Calculated properties

FO5PbSeV (No. 61) by r2SCAN+rVV10 → calculated band gap 2.91 eV; vs experimental value: FO5PbSeV (orthorhombic): band gap 2.69 eV
Hf3Si2 (No. 127) by MACE-MPA-0 (a learned potential that was trained on PBE), at its own relaxed structure and not DFT's → formation energy per atom -0.81 eV atom⁻¹
S3TaTl (No. 62), r2SCAN-optimized structure by r2SCAN with independent particles and HSE06's gap, where absorption reaches 1 per μm → calculated Eg^opt 1.31 eV; vs experimental value: band gap 0.78 eV (chain structure of edge-sharing double octahedra, powder, optical measurement)
hexagonal B2Ta by HSE06+D3 → cell parameter a 3.061 Å, c-axis length 3.247 Å; vs experimental value: a = 3.065, c = 3.283 Å (C32, 73 at% B, quenched)
scheelite-type BaWO4 (I41/a) by r2SCAN (remark: of the electrons alone, at long wavelengths) → refraction index 1.81, optical anisotropy Δn 0.000472; vs experimental value: refractive index 1.84 (tetragonal, at 1064 nm)
Al2O4Zn spinel (No. 227) by PBE+D3 → maximum phonon frequency at Γ with the non-analytical term correction 803 cm-1
Lu5Sn3 (No. 193) by optB88-vdW → cell parameter a 8.718 Å, c-axis length 6.352 Å
wolframite-type MnO4W by HSE06 → bulk elastic modulus 134 GPa; vs experimental value: bulk modulus 131 GPa (single crystal, high-pressure single-crystal diffraction of Macavei and Schulz)
C40 TaSi2 (P6422) by HSEsol → cell parameter a 4.747 Å, c-axis length 6.527 Å; vs experimental value: a = 4.773, c = 6.552 Å (CrSi2 type)
Si3Ti5 (No. 193) by vdW-DF2 → magnetic moment per atom 0.00 Bohr magnetons per atom
AuCl3 (No. 14) by SCAN → formation energy per atom -0.46 eV atom⁻¹; vs experimental value: formation enthalpy -118 kJ/mol (monoclinic, 298.15 K)
zinc-blende BeS (No. 216) by r2SCAN → formation energy per atom -1.23 eV atom⁻¹; vs experimental value: formation enthalpy -1.21 eV/atom (zincblende, 298.15 K, solution calorimetry)
413 MAX phase AlN3Ti4 by PBEsol → atomic volume 11.1 Å³ per atom; vs experimental value: volume 11.33 Å³/atom (diffraction)
Nd3Ni13B2 (P6/mmm) by optB86b-vdW → formation energy per atom -0.39 eV atom⁻¹
tetragonal O4PTb by B3LYP → maximum phonon frequency at Γ with the non-analytical term correction 1174 cm-1
Heusler Co2FeGe (No. 225) by BEEF-vdW → spin magnetic moment of Co 1.47 μ_B, spin magnetic moment of Fe 2.96 μ_B; vs experimental value: ordered moment 2.56 μB (for Fe, 5 K, powder neutron diffraction)
PbCrO4 (P21/c) by optB86b-vdW → cell parameter a 6.806 Å, b 7.445 Å, c-axis length 8.739 Å, beta 127.29 degrees; vs experimental value: b = 7.438 Å (single crystal, single-crystal X-ray diffraction, on the paper's own axes)
AgNbO3 (No. 57) by B3LYP → cell parameter a 5.662 Å, b 5.733 Å, c-axis length 15.668 Å; vs experimental value: a = 5.546, b = 5.603, c = 15.636 Å (292 K, diffraction, on the paper's own axes)
orthorhombic Ca2Ge by AM05 → cell parameter a 7.518 Å, b 4.824 Å, c-axis length 8.970 Å; vs experimental value: a = 7.734, b = 4.834, c = 9.069 Å (diffraction, on the paper's own axes)
calcite-type BGaO3 by r2SCAN+D4 → atomic volume 8.5 Å³ per atom; vs experimental value: volume 8.53 Å³/atom (100 K, diffraction)
alpha-B3BiO6 by r2SCAN → static relative permittivity 8.6; vs experimental value: static permittivity 12 (α, single crystal, 298 K, component eps11, constant stress)
GeK4P4S12 (No. 15) by vdW-DF-cx → cell parameter a 11.943 Å, b 7.770 Å, c-axis length 23.247 Å, beta 99.65 degrees
AlH3 (No. 167) by MS2 → atomic volume 8.2 Å³ per atom; vs experimental value: AlH3 (Pnnm): volume 9.52 Å³/atom (293 K, diffraction)
Mo4O15Y2 (No. 14) by r2SCAN0 → cell parameter a 6.791 Å, b 9.551 Å, c-axis length 10.546 Å, beta 105.28 degrees; vs experimental value: a = 6.811, b = 9.583, c = 10.512 Å (monoclinic, single crystal, 293 K, single-crystal X-ray diffraction, on the paper's own axes)
antifluorite K2Se (Fm-3m) by rev-vdW-DF2 → atomic volume 37.3 Å³ per atom; vs experimental value: volume 37.69 Å³/atom (diffraction)
orthorhombic Sb2Se3 (Pnma) by BEEF-vdW → formation energy per atom -0.26 eV atom⁻¹; vs experimental value: formation enthalpy -127.7 kJ/mol, or -0.2647 eV/atom (298 K)
BaSO4 (Pnma) by HSEsol → calculated band gap 8.19 eV
CaO by HSE06 → formation energy per atom -3.01 eV atom⁻¹; vs experimental value: formation enthalpy -635.1 kJ/mol (cubic, 298 K)
B6Gd (No. 221) by AM05 → cell parameter a 4.088 Å; vs experimental value: a = 4.106 Å (CaB6 type)
Hg2O4S (No. 13) by AM05 → calculated band gap 2.40 eV
half-Heusler CdLiP by rVV10 → formation energy per atom -0.47 eV atom⁻¹
rock-salt HLi by r2SCAN → maximum phonon frequency at Γ with the non-analytical term correction 1123 cm-1, νLO(Γ) 1123 cm-1; vs experimental value: zone-centre LO phonon 1109 cm⁻¹ (7Li isotope, infrared reflectivity)